PBEsol gives GeSiO4 [P2221] a mean atomic volume of 15 Å^3/atom.
r²SCAN+rVV10 predicts that ZrSeTe [C2/m, #12] ([100] axis strained uniaxially by -1.6%) has a mean atomic volume of 28 Å^3/atom.
HSE06 predicts that Sc<sub>2</sub>C<sub>3</sub>N<sub>6</sub> [R-3c, #167] has a mean atomic volume of 14 Å^3/atom.
LDA gives rock-salt scandium mononitride ([111] axis strained uniaxially by +3%) a mean atomic volume of 11 Å^3/atom. When unstrained ScN (Fm-3m) is measured, the volume is 11.39 Å³/atom (diffraction).
rVV10 gives ordered AlTe<sub>0.25</sub>Se<sub>0.25</sub>S<sub>0.5</sub> [R3m, #160] (under 1 GPa) a mean atomic volume of 25 Å^3/atom.
LDA gives PbSnSSe [R3m, #160] ((0001) plane strained biaxially by +2.4%) a mean atomic volume of 26 Å^3/atom.
PBEsol+D3(BJ) predicts that aluminum monotelluride [R3m, #160] has a mean atomic volume of 29 Å^3/atom.
LDA predicts that InAlP2 [P3m1] has a mean atomic volume of 22 Å^3/atom.
r2SCAN gives MoPt2 [I4/mmm] a mean atomic volume of 15 Å^3/atom. In experiments on MoPt2 (Immm), the volume is 14.77 Å³/atom (diffraction).
PET-OMAD-S (machine-learned potential) gives InBNP [P3m1, #156] (under 10 GPa) a mean atomic volume of 13 Å^3/atom.
LAK predicts that Sn<sub>5</sub>Si<sub>2</sub>C [P3m1, #156] has a mean atomic volume of 28 Å^3/atom.
HISS+SOC gives V<sub>2</sub>NSb [P6<sub>3</sub>/mmc, #194] a mean atomic volume of 13 Å^3/atom.